DFT results

compound	space group	system	theory	volume [Å³/atom]	measured
alpha-cristobalite germanium(IV) oxide	-	-	rev-vdW-DF2	14.6	GeO2 (P42/mnm): volume = 9.26 Å³/atom (diffraction)
Ti₆ZnSb	P6̄m2	pressure: 7.5 GPa	PBE	16.1	-
Sr2ZrHfO6	Pmm2	-	PBEsol	14.0	-
MgY	P6̄m2	-	revPBE	29.4	MgY (Pm-3m): volume = 27.20 Å³/atom (diffraction)
Fe5CdO8	F-43m	-	PBE	11.5	-
AgAu₂	Immm	-	LDA	16.6	-
caesium hexachlorogermanate	Fm3̄m	under biaxial strain of -2.25% in the (001) plane	PBEsol	28.8	unstrained Cs2GeCl6 (Fm-3m): volume = 29.56 Å³/atom (diffraction)
Mg₂CrBiO₆	Cmcm	-	PBE+U	13.7	-